Relaxed structures from a DFT study of In on La's site in La2O3 (P-3m1)

They can include metastable forms and reference structures, such as a clean host or a free molecule. Learned potentials proposed many of the starting structures, and made any amorphous part.

A periodic cell (InLa23O36, charge +2), relaxed in r2SCAN with forces of up to 0.15 eV/Å left:
60
Lattice="7.8705 0 -6.1266 -3.9353 6.8161 -6.1266 3.9353 6.8161 6.1266" pbc="T T T"
O 1.886 5.847 -8.455
O 3.822 9.011 -8.487
O 5.863 5.68 -8.299
La 3.859 4.585 -7.684
La 5.849 7.899 -7.602
La 1.972 7.943 -7.401
O 5.589 3.543 -6.172
O 0.066 6.826 -6.093
O 7.777 6.825 -6.095
O 3.886 6.86 -6.141
O 1.983 10.145 -6.125
O 5.746 10.235 -6.086
O 2.04 3.504 -6.038
O 7.091 0.904 -5.325
La 3.847 2.401 -4.714
La 5.799 12.383 -4.685
La -1.974 5.639 -4.576
La 5.878 5.649 -4.614
La 7.819 9.059 -4.607
In 8.34 2.464 -4.467
La 1.929 5.66 -4.495
La 0.033 9.06 -4.535
La 3.912 9.083 -4.513
O 7.884 4.461 -4.051
O 7.811 11.357 -4.022
O -0.032 4.547 -3.881
O 3.913 4.601 -3.851
O -1.946 7.933 -3.943
O 5.853 7.92 -3.915
O 3.855 11.361 -3.906
O 1.963 7.929 -3.839
O 4.061 2.224 -2.286
O 7.808 9.094 -2.188
O -0.037 2.274 -2.149
O 5.95 5.654 -2.115
O 9.79 5.677 -2.137
O -0.041 9.076 -2.1
O 3.938 9.119 -2.06
O 1.901 12.566 -2.109
O 1.942 5.622 -2.009
La 1.999 1.221 -1.545
La 7.853 4.446 -1.536
La 3.982 4.533 -1.484
La 5.877 7.94 -1.5
La 9.781 8.013 -1.479
La -0.017 11.319 -1.527
La 3.89 11.43 -1.487
La -0.073 4.522 -1.418
La 1.956 7.935 -1.423
O 0.042 13.608 -0.05
O 3.947 6.779 0.039
O 1.961 10.279 0.008
O 1.884 3.234 0.105
O 7.942 6.917 0.177
La 1.986 5.721 1.537
La 5.875 5.75 1.542
La 3.888 9.121 1.532
O 1.932 7.96 2.146
O 3.925 4.529 2.187
O 5.874 8.022 2.161

A periodic cell (InLa23O36, charge +4), relaxed in r2SCAN with forces of up to 0.37 eV/Å left:
60
Lattice="7.8705 0 -6.1266 -3.9353 6.8161 -6.1266 3.9353 6.8161 6.1266" pbc="T T T"
O 3.903 9.44 -8.422
O 1.936 5.75 -8.257
O 5.906 5.694 -8.276
La 3.885 4.607 -7.657
La 5.786 7.962 -7.684
La 1.917 8.034 -7.62
O 7.823 0.178 -6.181
O 2.023 3.426 -6.182
O 3.934 7.055 -6.249
O 5.871 10.241 -6.162
O -0.026 6.926 -6.149
O 6.244 3.301 -6.028
O 7.898 6.494 -5.922
In 7.845 2.059 -4.984
La 4.024 2.286 -4.626
La -1.979 5.677 -4.617
La 1.972 5.687 -4.612
La 5.996 5.688 -4.589
La -0.107 9.025 -4.572
La 3.928 9.089 -4.555
La 7.881 9.124 -4.618
La 5.927 12.601 -4.524
O 0.005 4.579 -4.054
O 4.02 4.614 -4.072
O -2.222 7.982 -3.956
O 5.919 7.954 -3.966
O 3.935 11.402 -3.984
O 7.848 11.407 -3.963
O 6.086 1.229 -3.924
O 1.927 7.958 -3.934
O 7.834 3.58 -3.386
O 0.021 2.267 -2.334
O 3.923 2.348 -2.198
O 2.022 5.642 -2.166
O 6.054 5.725 -2.214
O 9.773 5.676 -2.246
O 7.916 9.171 -2.188
O 1.91 12.496 -2.15
O -0.067 8.974 -2.112
O 3.925 9.081 -2.103
La 1.951 1.16 -1.567
La 4.071 4.615 -1.586
La 9.884 7.968 -1.606
La 0.017 4.494 -1.538
La 1.971 7.924 -1.521
La 5.977 8.033 -1.524
La -0.053 11.301 -1.515
La 3.901 11.386 -1.509
La 7.917 4.729 -1.137
O 5.898 3.456 -0.038
O 7.98 6.926 -0.003
O 1.889 10.265 -0.019
O 1.636 3.257 0.133
O 3.911 6.661 0.058
La 3.967 9.1 1.444
La 2.028 5.658 1.479
La 5.825 5.664 1.58
O 1.974 7.939 2.06
O 5.96 7.953 2.098
O 3.905 4.448 2.205

A periodic cell (InLa23O36, charge -2), relaxed in r2SCAN with forces of up to 0.20 eV/Å left:
60
Lattice="7.8705 0 -6.1266 -3.9353 6.8161 -6.1266 3.9353 6.8161 6.1266" pbc="T T T"
O 1.932 5.677 -8.332
O 5.943 5.691 -8.288
La 1.927 7.919 -7.652
La 3.93 4.524 -7.638
La 5.956 7.936 -7.65
O 3.937 9.086 -7.579
O 5.542 3.529 -6.196
O -0.043 6.82 -6.152
O 3.892 6.579 -6.06
O 6.128 10.307 -6.055
In 7.871 2.272 -4.887
La 3.932 9.087 -4.78
La 7.874 9.09 -4.65
La 3.983 2.248 -4.605
La 5.861 5.609 -4.646
La -1.974 5.727 -4.606
La 1.97 5.678 -4.646
La -0.041 9.159 -4.644
La 5.988 12.499 -4.647
O 5.873 7.941 -4.072
O 1.971 7.985 -4.068
O 3.963 11.339 -4.071
O -0.01 4.535 -3.956
O 5.96 1.154 -3.903
O 3.891 4.503 -3.917
O 7.858 4.489 -3.901
O -2.004 7.988 -3.901
O 7.925 11.339 -3.915
O 3.934 9.089 -2.281
O 3.922 2.232 -2.162
O 0 2.272 -2.212
O 1.922 5.723 -2.228
O 5.918 5.716 -2.207
O 9.809 5.709 -2.16
O 7.852 9.023 -2.23
O 0.025 9.059 -2.203
O 2.032 12.516 -2.231
La 1.995 7.964 -1.562
La 5.873 7.965 -1.564
La 3.937 11.332 -1.567
La 1.95 1.122 -1.496
La 0.019 4.535 -1.495
La 3.929 4.56 -1.509
La 7.856 4.595 -1.523
La 9.836 7.975 -1.495
La 0.02 11.366 -1.505
O 2.255 3.659 -0.073
O 3.945 6.884 -0.058
O 2.025 10.181 -0.064
O 5.839 10.198 -0.063
O 0.073 13.259 -0.066
O 0.019 6.772 -0.027
O 7.897 6.854 -0.031
O 5.721 3.561 0.068
La 1.927 5.652 1.522
La 5.904 5.68 1.476
La 3.933 9.087 1.477
O 3.926 4.601 2.212
O 1.978 7.945 2.172
O 5.902 7.966 2.168

A periodic cell (InLa23O36, charge -1, atomic moments summing to 0.7 μB), relaxed in r2SCAN with forces of up to 0.17 eV/Å left:
60
Lattice="7.8705 0 -6.1266 -3.9353 6.8161 -6.1266 3.9353 6.8161 6.1266" pbc="T T T"
O 1.943 5.709 -8.328
O 5.931 5.712 -8.318
O 3.935 9.089 -8.254
La 3.941 4.535 -7.639
La 1.967 7.949 -7.649
La 5.906 7.954 -7.648
O 5.64 3.554 -6.236
O -0.022 6.814 -6.117
O 3.924 6.8 -6.134
O 5.921 10.223 -6.131
La 3.935 9.087 -4.653
La 3.959 2.276 -4.626
La 5.888 5.638 -4.641
La -1.985 5.697 -4.623
La 1.946 5.685 -4.624
La -0.028 9.121 -4.64
La 7.878 9.066 -4.625
La 5.948 12.503 -4.64
In 7.871 2.273 -4.434
O 5.978 1.173 -4.001
O 7.867 4.461 -4
O 5.893 7.935 -3.996
O -2.038 7.997 -4
O 1.959 7.969 -3.995
O 3.955 11.358 -3.998
O -0.014 4.533 -3.946
O 3.905 4.546 -3.948
O 7.885 11.331 -3.946
O 3.948 2.231 -2.194
O 0 2.272 -2.161
O 1.928 5.706 -2.199
O 5.939 5.687 -2.2
O 9.798 5.688 -2.192
O 7.868 9.041 -2.2
O -0.012 9.054 -2.199
O 3.936 9.086 -2.219
O 2.013 12.518 -2.201
La 1.951 1.145 -1.46
La -0.002 4.526 -1.458
La 3.927 4.542 -1.515
La 7.867 4.546 -1.522
La 5.896 7.947 -1.531
La 1.967 7.96 -1.53
La 9.855 7.962 -1.46
La 0.006 11.371 -1.513
La 3.945 11.355 -1.535
O 2.223 3.562 -0.113
O 0.009 13.333 -0.11
O 5.894 3.424 -0.009
O 0.013 6.797 0.01
O 3.945 6.841 -0.028
O 7.881 6.836 0.007
O 1.986 10.203 -0.03
O 5.876 10.22 -0.03
La 1.96 5.657 1.503
La 5.921 5.696 1.502
La 3.936 9.087 1.503
O 3.954 4.569 2.178
O 1.983 7.945 2.181
O 5.902 7.969 2.178

A periodic cell (InLa23O36, charge +1, atomic moments summing to 0.9 μB), relaxed in r2SCAN with forces of up to 0.21 eV/Å left:
60
Lattice="7.8705 0 -6.1266 -3.9353 6.8161 -6.1266 3.9353 6.8161 6.1266" pbc="T T T"
O 5.89 5.722 -8.351
O 1.903 5.854 -8.415
O 3.853 9.039 -8.395
La 3.896 4.58 -7.673
La 5.841 7.926 -7.619
La 2 7.966 -7.417
O 5.644 3.727 -6.228
O 2.084 3.482 -6.059
O 0.039 6.833 -6.089
O 7.808 6.806 -6.081
O 3.91 6.866 -6.124
O 1.973 10.177 -6.115
O 5.801 10.25 -6.112
O 6.474 1.244 -4.965
La 3.979 2.353 -4.684
La 5.878 12.457 -4.664
La -1.983 5.655 -4.609
La 5.896 5.661 -4.613
La 7.863 9.061 -4.583
In 8.158 2.401 -4.476
La 1.952 5.634 -4.502
La -0.016 9.045 -4.546
La 3.939 9.096 -4.516
O 7.873 4.433 -4.014
O -2.042 7.962 -3.979
O 7.828 11.345 -3.985
O -0.022 4.53 -3.915
O 3.926 4.553 -3.862
O 1.965 7.93 -3.881
O 5.884 7.952 -3.911
O 3.911 11.365 -3.91
O 4.058 2.222 -2.25
O -0.024 2.249 -2.158
O 9.804 5.685 -2.17
O 1.94 12.539 -2.15
O 5.922 5.657 -2.14
O -0.036 9.052 -2.135
O 3.941 9.118 -2.071
O 7.879 9.065 -2.143
O 1.952 5.628 -2.034
La 1.99 1.193 -1.534
La 3.986 4.537 -1.489
La 7.869 4.495 -1.507
La 5.914 7.937 -1.487
La -0.015 11.326 -1.535
La 3.917 11.423 -1.502
La -0.079 4.516 -1.438
La 1.968 7.935 -1.448
La 9.846 7.965 -1.42
O 0.039 13.424 -0.107
O 3.972 6.786 0.024
O 1.943 10.253 0
O 1.788 3.214 0.101
O 7.829 6.784 0.062
La 1.962 5.694 1.535
La 5.902 5.725 1.529
La 3.929 9.091 1.532
O 1.967 7.946 2.133
O 3.917 4.509 2.157
O 5.943 8.022 2.153

A periodic cell (InLa23O36, charge +3, atomic moments summing to 0.9 μB), relaxed in r2SCAN with forces of up to 0.41 eV/Å left:
60
Lattice="7.8705 0 -6.1266 -3.9353 6.8161 -6.1266 3.9353 6.8161 6.1266" pbc="T T T"
O 3.938 9.474 -8.403
O 5.899 5.645 -8.264
O 1.925 5.746 -8.236
La 5.847 7.896 -7.667
La 3.86 4.587 -7.641
La 1.886 8.013 -7.566
O 7.798 0.127 -6.198
O 2.028 3.423 -6.188
O -0.034 6.93 -6.161
O 3.972 7.02 -6.212
O 5.872 10.252 -6.188
O 6.252 3.292 -5.999
O 7.86 6.58 -5.984
In 7.85 2 -5.013
La 4.04 2.291 -4.615
La -1.996 5.652 -4.611
La 1.967 5.683 -4.613
La 5.944 5.755 -4.637
La -0.135 9.015 -4.581
La 3.92 9.104 -4.557
La 7.897 9.125 -4.639
La 5.925 12.616 -4.507
O 0.003 4.578 -4.053
O 4.022 4.62 -4.061
O 1.925 7.965 -3.954
O 5.912 7.989 -3.955
O 3.93 11.417 -3.991
O 6.099 1.226 -3.857
O -2.218 7.941 -3.931
O 7.824 11.401 -3.949
O 7.878 3.525 -3.343
O 0.023 2.266 -2.324
O 9.748 5.664 -2.287
O 3.932 2.346 -2.183
O 2.022 5.639 -2.166
O 6.067 5.725 -2.245
O 7.927 9.159 -2.19
O 1.889 12.5 -2.158
O -0.064 8.984 -2.143
O 3.925 9.092 -2.107
La 1.956 1.153 -1.571
La 4.083 4.624 -1.585
La 9.889 7.956 -1.616
La 0.018 4.487 -1.519
La 1.967 7.929 -1.529
La 5.97 8.049 -1.517
La -0.067 11.296 -1.523
La 3.876 11.39 -1.503
La 7.925 4.79 -1.086
O 5.938 3.449 -0.072
O 3.927 6.674 0.044
O 8.005 6.946 -0.002
O 1.868 10.265 -0.035
O 1.633 3.271 0.147
La 2.032 5.686 1.442
La 3.976 9.101 1.447
La 5.821 5.686 1.582
O 1.985 7.935 2.052
O 5.972 7.963 2.105
O 3.896 4.453 2.176

A periodic cell (InLa23O36), relaxed in r2SCAN with forces of up to 0.12 eV/Å left:
60
Lattice="7.8705 0 -6.1266 -3.9353 6.8161 -6.1266 3.9353 6.8161 6.1266" pbc="T T T"
O 5.935 5.698 -8.354
O 1.918 5.73 -8.311
La 3.93 4.563 -7.66
La 5.906 7.891 -7.588
La 1.935 7.98 -7.599
O 3.945 9.076 -7.319
O 6.025 3.346 -6.208
O 2.016 3.426 -6.187
O 4.005 6.487 -6.061
O 7.846 6.652 -6.104
O -0.11 6.911 -6.104
O 6.146 10.44 -6.067
In 7.91 2.248 -4.841
La 3.938 9.089 -4.702
La 7.881 9.155 -4.65
La 4.028 2.237 -4.617
La 2.031 5.631 -4.641
La 5.946 5.603 -4.617
La -1.96 5.768 -4.618
La -0.067 9.072 -4.604
La 5.939 12.573 -4.61
O -0.008 4.566 -4.063
O 1.983 7.95 -4.031
O 5.895 7.954 -4.046
O 3.934 11.354 -4.036
O 7.903 11.438 -3.963
O 6.191 1.321 -3.877
O 7.886 4.199 -3.878
O 3.986 4.482 -3.931
O -2.221 8.091 -3.857
O -0.004 2.271 -2.351
O 3.942 2.24 -2.207
O 1.983 5.657 -2.199
O 5.978 5.692 -2.177
O 9.809 5.692 -2.216
O -0.004 9.02 -2.167
O 3.941 9.089 -2.173
O 7.877 9.1 -2.233
O 1.941 12.495 -2.206
La 1.928 1.162 -1.574
La -0.006 4.493 -1.57
La 5.924 7.979 -1.56
La 9.873 7.985 -1.571
La 3.902 11.361 -1.557
La 3.985 4.553 -1.528
La 7.921 4.551 -1.465
La 1.998 7.915 -1.547
La -0.014 11.316 -1.536
O 3.956 6.778 -0.075
O 1.938 10.244 -0.063
O -0.008 0.272 -0.019
O 1.738 3.256 -0.02
O 8.017 6.876 0.021
O 5.612 3.509 0.062
La 3.939 9.087 1.42
La 1.882 5.619 1.517
La 5.84 5.652 1.485
O 1.957 7.914 2.055
O 5.936 7.954 2.068
O 3.85 4.526 2.171

A periodic cell (InLa23O36), relaxed in r2SCAN:
60
Lattice="7.8705 0 -6.1266 -3.9353 6.8161 -6.1266 3.9353 6.8161 6.1266" pbc="T T T"
O 1.947 5.737 -8.323
O 5.928 5.744 -8.343
O 3.937 9.086 -8.143
La 3.955 4.542 -7.639
La 5.911 7.935 -7.576
La 1.952 7.954 -7.578
O 5.759 3.53 -6.267
O 1.98 3.416 -6.134
O -0.013 6.844 -6.092
O 3.958 6.778 -6.107
O 7.858 6.789 -6.09
O 5.922 10.257 -6.107
La 3.95 2.283 -4.631
La 5.897 5.639 -4.624
La -1.98 5.686 -4.631
La 1.951 5.676 -4.598
La -0.029 9.114 -4.624
La 3.938 9.085 -4.607
La 7.885 9.076 -4.6
La 5.942 12.504 -4.63
In 7.872 2.271 -4.223
O 6.078 1.24 -4.065
O 7.877 4.339 -4.058
O -2.145 8.047 -4.064
O -0.018 4.537 -3.958
O 5.898 7.933 -3.973
O 1.959 7.969 -3.973
O 3.954 11.359 -3.974
O 3.926 4.538 -3.945
O 7.885 11.355 -3.947
O 3.979 2.221 -2.217
O 0 2.272 -2.161
O 1.946 5.702 -2.179
O 5.964 5.668 -2.191
O 9.773 5.667 -2.216
O -0.038 9.042 -2.191
O 3.938 9.088 -2.173
O 7.865 9.061 -2.181
O 1.998 12.507 -2.182
La 1.952 1.16 -1.471
La -0.01 4.518 -1.47
La 3.925 4.53 -1.511
La 5.908 7.946 -1.524
La 1.963 7.954 -1.524
La 9.867 7.955 -1.472
La -0.005 11.377 -1.512
La 3.94 11.367 -1.526
La 7.882 4.556 -1.448
O 2.142 3.475 -0.139
O -0.03 13.446 -0.144
O 5.862 3.405 0.017
O 3.941 6.804 -0.008
O 7.901 6.815 0.034
O 1.957 10.229 -0.011
La 1.97 5.663 1.498
La 5.909 5.697 1.526
La 3.937 9.087 1.511
O 3.935 4.555 2.181
O 1.983 7.938 2.168
O 5.91 7.972 2.167

A periodic cell (InLa23O36, charge -2), relaxed in r2SCAN with forces of up to 0.21 eV/Å left:
60
Lattice="7.8705 0 -6.1266 -3.9353 6.8161 -6.1266 3.9353 6.8161 6.1266" pbc="T T T"
O 1.937 5.661 -8.33
O 5.919 5.665 -8.272
O 3.92 9.072 -8.174
La 1.94 7.926 -7.693
La 5.91 7.947 -7.687
La 3.915 4.511 -7.643
O 5.529 3.536 -6.199
O -0.022 6.763 -6.153
O 3.874 6.746 -6.112
O 5.966 10.196 -6.113
In 7.858 2.256 -4.68
La -0.033 9.127 -4.65
La 3.922 9.073 -4.705
La 3.925 2.261 -4.611
La 5.852 5.625 -4.65
La -1.985 5.673 -4.603
La 1.925 5.678 -4.64
La 7.853 9.043 -4.638
La 5.947 12.463 -4.647
O 5.819 1.068 -3.962
O -1.908 7.907 -3.953
O 5.871 7.921 -4.014
O 1.951 7.96 -4.018
O 3.942 11.339 -4.022
O -0.017 4.512 -3.92
O 3.867 4.535 -3.935
O 7.851 4.618 -3.95
O 7.883 11.298 -3.934
O 3.92 9.077 -2.262
O 3.9 2.239 -2.157
O -0.018 2.257 -2.154
O 1.903 5.7 -2.205
O 5.889 5.688 -2.202
O 7.847 9.015 -2.205
O 0.006 9.064 -2.202
O 2.015 12.506 -2.21
O 9.814 5.693 -2.142
La 7.839 4.546 -1.559
La 3.91 4.551 -1.508
La 5.871 7.936 -1.538
La 1.964 7.951 -1.542
La 3.936 11.332 -1.544
La 0.012 11.352 -1.511
La 1.928 1.117 -1.446
La 0.001 4.513 -1.448
La 9.825 7.963 -1.448
O 2.253 3.618 -0.081
O 0.058 13.237 -0.065
O 5.863 3.458 0.016
O 0.037 6.821 -0.024
O 7.81 6.834 -0.035
O 3.927 6.879 -0.031
O 2.013 10.163 -0.034
O 5.819 10.194 -0.033
La 1.955 5.659 1.522
La 5.912 5.684 1.488
La 3.927 9.075 1.517
O 3.951 4.575 2.192
O 1.968 7.944 2.206
O 5.877 7.949 2.201

A periodic cell (InLa23O36), relaxed in r2SCAN with forces of up to 0.20 eV/Å left:
60
Lattice="7.8705 0 -6.1266 -3.9353 6.8161 -6.1266 3.9353 6.8161 6.1266" pbc="T T T"
O 1.94 5.787 -8.363
O 5.91 5.714 -8.324
O 3.987 9.122 -8.234
La 3.938 4.56 -7.636
La 5.904 7.935 -7.603
La 2.025 8.002 -7.626
O 5.745 3.568 -6.261
O 1.992 3.476 -6.142
O -0.013 6.796 -6.063
O 3.916 6.834 -6.133
O 7.841 6.79 -6.065
O 1.99 10.189 -6.142
O 5.94 10.247 -6.125
La 3.995 2.293 -4.606
La -1.982 5.678 -4.621
La 1.942 5.657 -4.578
La 5.908 5.663 -4.617
La -0.021 9.028 -4.603
La 3.935 9.096 -4.605
La 7.867 9.092 -4.616
La 5.97 12.565 -4.645
In 8.047 2.38 -4.408
O 6.187 1.335 -4.135
O -2.075 7.974 -3.966
O 3.974 11.383 -4.003
O 7.83 4.448 -3.943
O -0.013 4.524 -3.938
O 3.94 4.553 -3.896
O 1.969 7.933 -3.927
O 5.884 7.943 -3.947
O 7.862 11.362 -3.946
O -0.03 2.237 -2.205
O 9.799 5.68 -2.211
O -0.007 9.038 -2.198
O 3.938 9.114 -2.164
O 7.865 9.073 -2.185
O 1.988 12.487 -2.232
O 3.95 2.261 -2.143
O 1.96 5.627 -2.078
O 5.914 5.683 -2.131
La 1.906 1.119 -1.479
La -0.068 4.484 -1.452
La 7.889 4.543 -1.457
La 3.979 4.561 -1.494
La 1.978 7.941 -1.488
La 5.907 7.977 -1.498
La 9.837 7.956 -1.478
La -0.002 11.364 -1.531
La 3.958 11.396 -1.541
O 0.043 13.424 -0.16
O 3.944 6.835 -0.021
O 7.926 6.872 0.042
O 1.946 10.209 -0.004
O 1.628 3.203 0.132
La 1.912 5.677 1.514
La 5.917 5.696 1.499
La 3.926 9.084 1.501
O 3.905 4.518 2.078
O 5.928 7.974 2.149
O 1.961 7.932 2.163

A periodic cell (InLa23O36, charge -1, atomic moments summing to 0.7 μB), relaxed in r2SCAN with forces of up to 0.18 eV/Å left:
60
Lattice="7.8705 0 -6.1266 -3.9353 6.8161 -6.1266 3.9353 6.8161 6.1266" pbc="T T T"
O 1.922 5.717 -8.332
O 5.944 5.726 -8.328
La 3.937 4.54 -7.642
La 1.94 7.942 -7.615
La 5.925 7.932 -7.61
O 3.935 9.088 -7.544
O 5.671 3.513 -6.235
O 3.927 6.572 -6.062
O 7.877 6.719 -6.11
O -0.08 6.861 -6.106
O 6.117 10.342 -6.063
In 7.87 2.273 -4.723
La 3.938 9.088 -4.742
La 3.997 2.255 -4.617
La 5.877 5.609 -4.635
La -1.98 5.742 -4.617
La 1.975 5.668 -4.636
La -0.049 9.143 -4.632
La 7.877 9.102 -4.636
La 5.978 12.507 -4.634
O 5.88 7.939 -4.067
O 1.971 7.981 -4.064
O 3.957 11.344 -4.067
O -0.023 4.541 -3.989
O 6.129 1.255 -3.924
O 7.863 4.288 -3.925
O 3.913 4.498 -3.927
O -2.187 8.087 -3.921
O 7.924 11.364 -3.923
O 3.936 9.088 -2.252
O 3.956 2.214 -2.203
O 0 2.27 -2.22
O 1.935 5.711 -2.225
O 5.956 5.7 -2.205
O 9.778 5.69 -2.203
O -0.009 9.03 -2.202
O 7.863 9.044 -2.227
O 2.013 12.513 -2.227
La 1.988 7.953 -1.573
La 5.894 7.968 -1.575
La 3.926 11.343 -1.572
La 1.949 1.142 -1.518
La 0.009 4.521 -1.521
La 3.929 4.545 -1.516
La 7.877 4.573 -1.486
La 9.852 7.965 -1.521
La 0.003 11.366 -1.519
O 2.174 3.556 -0.107
O 3.947 6.85 -0.065
O 1.99 10.201 -0.064
O 5.871 10.215 -0.067
O 0.024 13.373 -0.107
O 7.948 6.869 0.019
O 5.696 3.536 0.064
La 1.924 5.635 1.51
La 5.886 5.679 1.491
La 3.935 9.088 1.479
O 1.979 7.93 2.137
O 5.916 7.975 2.138
O 3.906 4.583 2.202

A periodic cell (InLa47O72), relaxed in r2SCAN:
120
Lattice="-11.8058 -6.8161 0 0 -13.6322 0 -7.8705 0 12.2532" pbc="T T T"
O -5.913 -17.042 0.007
O -11.809 -13.672 0.04
O -7.883 -13.639 0.004
O -3.901 -13.615 0.039
O -9.838 -10.213 0.006
O -5.892 -10.23 0.005
O -7.904 -6.797 0.04
O -3.93 -6.824 0.007
O -1.965 -3.399 0.006
La -9.835 -14.801 1.491
La -5.895 -14.763 1.503
La -11.807 -11.371 1.503
La -7.872 -11.362 1.498
La -3.911 -11.342 1.489
La -1.973 -7.985 1.488
La -9.867 -7.941 1.49
La -5.912 -7.949 1.502
La -7.898 -4.525 1.489
La -3.936 -4.545 1.501
La -1.937 -1.123 1.488
In -11.806 -18.176 1.894
O -11.805 -16.105 2.077
O -1.794 -12.393 2.075
O -10.014 -5.582 2.076
O -7.864 -15.901 2.18
O -9.838 -12.517 2.156
O -5.888 -12.486 2.155
O -11.806 -9.096 2.179
O -7.888 -9.081 2.156
O -3.942 -9.086 2.179
O -5.919 -5.671 2.158
O -1.97 -5.698 2.159
O -3.919 -2.264 2.158
O -13.734 -14.791 3.926
O -9.877 -14.792 3.926
O -5.898 -14.765 3.949
O -11.806 -11.366 3.949
O -7.871 -11.361 3.938
O -3.898 -11.382 3.924
O -5.909 -7.951 3.948
O -13.774 -7.905 3.926
O -9.839 -7.909 3.926
O -7.912 -4.568 3.926
O -3.937 -4.544 3.945
O -11.807 -18.176 4.098
La -7.871 -15.906 4.612
La -13.775 -12.505 4.599
La -9.835 -12.505 4.598
La -5.899 -12.489 4.597
La -11.808 -9.087 4.612
La -7.88 -9.088 4.598
La -3.934 -9.088 4.611
La -5.911 -5.679 4.599
La -3.928 -2.268 4.599
La -13.784 -19.315 4.675
La -11.806 -15.895 4.676
La -9.833 -5.686 4.676
O -15.731 -20.435 6.117
O -13.793 -17.029 6.128
O -11.801 -13.648 6.117
O -7.881 -13.639 6.095
O -13.772 -10.206 6.091
O -9.839 -10.212 6.095
O -5.892 -10.231 6.095
O -11.807 -6.838 6.128
O -7.888 -6.813 6.118
O -3.92 -6.827 6.091
O -9.818 -3.399 6.129
O -5.92 -3.418 6.092
La -13.785 -14.77 7.643
La -15.741 -11.36 7.616
La -11.797 -11.374 7.637
La -7.871 -11.361 7.638
La -13.767 -7.961 7.643
La -5.92 -7.954 7.636
La -11.807 -4.544 7.644
La -7.866 -4.535 7.644
La -5.897 -1.122 7.637
La -15.753 -18.179 7.651
La -9.835 -14.758 7.65
La -9.831 -7.96 7.65
O -15.756 -15.901 8.288
O -11.811 -15.91 8.279
O -13.782 -12.493 8.275
O -9.826 -12.487 8.299
O -5.918 -12.491 8.3
O -15.741 -9.096 8.275
O -11.802 -9.102 8.288
O -7.87 -9.105 8.299
O -13.767 -5.682 8.28
O -9.841 -5.673 8.28
O -5.894 -5.676 8.275
O -7.861 -2.263 8.289
O -15.736 -18.2 10.07
O -13.757 -14.757 10.084
O -9.863 -14.762 10.068
O -17.733 -14.749 10.066
O -15.741 -11.36 10.076
O -11.812 -11.39 10.066
O -7.871 -11.361 10.099
O -17.681 -7.943 10.067
O -13.794 -7.943 10.084
O -9.822 -7.934 10.068
O -7.869 -4.566 10.085
O -11.807 -4.544 10.084
La -15.762 -15.911 10.739
La -11.803 -15.901 10.738
La -17.704 -12.501 10.734
La -13.771 -12.491 10.734
La -15.748 -9.09 10.734
La -11.79 -9.102 10.738
La -13.779 -5.678 10.739
La -9.839 -5.684 10.739
La -7.867 -2.252 10.739
La -17.731 -19.299 10.798
La -9.816 -12.485 10.797
La -7.874 -9.114 10.797
O -17.557 -16.958 12.146
O -9.986 -10.132 12.142
O -7.877 -0.174 12.143

A periodic cell (InLa47O72, charge +2), relaxed in r2SCAN:
120
Lattice="-11.8058 -6.8161 0 0 -13.6322 0 -7.8705 0 12.2532" pbc="T T T"
O -11.795 -13.615 0
O -9.849 -10.221 -0.001
O -7.864 -6.815 0.008
O -1.944 -3.341 0.044
O -9.979 -17.151 0.087
O -3.831 -13.551 0.129
O -5.84 -10.261 0.063
O -0.779 -12.706 0.783
La -4.003 -11.278 1.395
La -1.993 -1.244 1.44
La -9.822 -14.715 1.507
La -5.893 -14.743 1.505
La -11.801 -11.363 1.519
La -7.871 -11.359 1.518
La -9.804 -7.974 1.538
La -1.981 -7.98 1.484
La -5.906 -7.945 1.508
La -3.927 -4.565 1.506
La -7.812 -4.541 1.508
In -11.354 -17.945 1.647
O -11.789 -15.952 2.09
O -7.873 -15.892 2.133
O -9.818 -5.67 2.129
O -9.835 -12.48 2.192
O -5.901 -12.472 2.155
O -11.803 -9.081 2.165
O -7.867 -9.091 2.175
O -3.961 -9.066 2.184
O -5.887 -5.682 2.173
O -1.965 -5.69 2.155
O -3.937 -2.288 2.152
O -11.92 -18.239 3.745
O -3.761 -11.441 3.785
O -13.786 -7.786 3.809
O -13.747 -14.783 3.924
O -9.857 -14.769 3.936
O -5.901 -14.754 3.934
O -9.827 -7.943 3.947
O -7.874 -4.54 3.946
O -7.846 -11.366 3.977
O -11.816 -11.339 3.977
O -5.901 -7.957 3.963
O -3.927 -4.532 3.957
La -11.813 -15.929 4.604
La -7.868 -15.893 4.596
La -13.781 -12.512 4.595
La -9.835 -12.482 4.626
La -5.836 -12.475 4.577
La -7.862 -9.089 4.624
La -3.917 -9.107 4.586
La -11.832 -9.047 4.59
La -9.859 -5.672 4.605
La -5.892 -5.685 4.616
La -3.917 -2.246 4.592
La -13.74 -19.293 4.849
O -15.723 -20.413 6.106
O -13.733 -17.051 6.094
O -9.944 -17.099 6.053
O -11.82 -13.659 6.124
O -7.862 -13.655 6.141
O -5.778 -10.264 6.079
O -9.835 -10.201 6.111
O -13.806 -10.092 6.08
O -11.806 -6.758 6.07
O -7.883 -6.801 6.12
O -3.918 -6.84 6.099
O -5.904 -3.39 6.119
La -13.758 -14.726 7.617
La -9.858 -14.735 7.636
La -7.872 -11.372 7.623
La -15.772 -11.323 7.615
La -11.806 -11.328 7.599
La -9.808 -7.96 7.615
La -5.875 -7.959 7.64
La -7.868 -4.58 7.604
La -5.949 -1.12 7.627
La -15.754 -18.151 7.679
La -13.808 -7.963 7.675
La -11.776 -4.524 7.685
O -13.8 -12.453 8.248
O -15.703 -15.878 8.323
O -11.807 -15.888 8.319
O -9.853 -12.473 8.251
O -5.893 -12.485 8.312
O -15.797 -9.06 8.316
O -11.808 -9.057 8.26
O -7.836 -9.101 8.267
O -13.77 -5.665 8.289
O -9.832 -5.686 8.297
O -5.896 -5.696 8.284
O -7.906 -2.302 8.27
O -11.84 -11.354 10.031
O -15.747 -18.138 10.125
O -17.705 -14.803 10.121
O -13.747 -14.715 10.108
O -9.84 -14.736 10.105
O -7.885 -11.359 10.066
O -15.757 -11.329 10.079
O -9.807 -7.95 10.051
O -17.785 -7.922 10.134
O -13.819 -7.948 10.096
O -7.872 -4.566 10.062
O -11.783 -4.531 10.117
La -17.7 -19.265 10.743
La -15.687 -15.855 10.746
La -11.802 -15.898 10.731
La -17.71 -12.509 10.739
La -13.806 -12.441 10.697
La -9.874 -12.426 10.745
La -15.802 -9.054 10.748
La -11.797 -9.063 10.709
La -9.825 -5.719 10.741
La -7.903 -2.342 10.687
La -7.885 -9.108 10.759
La -13.767 -5.677 10.75
O -13.773 -17.027 12.243
O -10.081 -10.121 12.184
O -19.653 -6.863 12.223
O -11.8 -6.815 12.233
O -15.755 -13.614 12.25
